Calculated properties

When CsCl-type TiBe(111) surface is calculated with DFT-r2SCAN, the work function is 3.9 eV.
When the (001) surface of CsPd2Pb2 in I4/mmm is calculated with DFT-r2SCAN, the surface energy is 0.2 J/m².
We ran RPBE on Co1 Ge3 Th1(100) surface in I4mm, no. 107 and found that its barrier to splitting gaseous H2 in RPBE is 0.37 eV.
When N2 S1 Th2 in P-3m1, no. 164 is calculated with DFT-HSE06, the calculated least direct gap is 2.59 eV, the density is 9.07 g/cm³ and the energy above competing phases is -295 meV/atom. Experiment gives it a density of 9.04 g/cm³ (Ce2O2S type, X-ray density, X-ray diffraction).
We ran r2SCAN+rVV10 on Hf1 Se1 Te1 Tl1 in P3m1, no. 156 and found that its density is 8.29 g/cm³, its energy above competing phases is 73 meV/atom, its cohesive energy is 4.44 eV/atom and its states at Fermi level is 0.55 per eV per atom.
We ran r2SCAN+rVV10 on Br6 Na3 Sc1 in C2/m, no. 12 and found that its volume is 29 Å³ per atom. In experiments on Br6 Na3 Sc1 (P-31c), the volume is 29.78 Å³/atom (diffraction).
We ran our DFT code (r2SCAN) on CuGaO2 doped to 10^18 cm⁻³ with magnesium, grown at 910 °C in 10^0 bar of hydrogen with anion and copper shares of 0.7 and 0.5 respectively, and subsequently annealed at 600 °C (remark: hydrogen from H2 or its compound with the anion, whichever gives it the lower chemical potential) and found that its log10 of the holes per cm³ is 19.53, its log10 of the compensating charge per cm³ is 14.58 and its supersaturation is -1.10 eV.
When methylbis(dimethylamino)(isopropylamino)stannane at 150 °C is calculated with B3LYP-D3(BJ) saddle energies with OrbMol vibrations in transition-state theory and a hole-coating simulation, the log10 of the exposure that coats the hole, in Pa·s is 1.51 and the log10 of the slower surface's coated share is -3.14.
When As4 La1 Rb1 Ru4 in P4/mmm, no. 123 is calculated with DFT-PBE, the net moment is 0.0 μB per atom.
We ran r2SCAN+rVV10 on Al1 Cu1 Po2 in I-42d, no. 122 and found that its density is 7.01 g/cm³, its energy above competing phases is 90 meV/atom and its cohesive energy is 3.29 eV/atom.
When B2 Ca1 Ir2 in Fddd, no. 70 is calculated with DFT-r2SCAN, the net moment is 0.0 μB per atom.
When WS2 doped to 10^20.7 cm⁻³ with niobium and grown at 1100 °C with the anion chemical potential a fraction 0.9 of the way from the anion-poor to the anion-rich limit is calculated with VASP (PBEsol with hybrid band edges), the log10 of the holes per cm³ is 20.70 and the supersaturation is 0.0956 eV.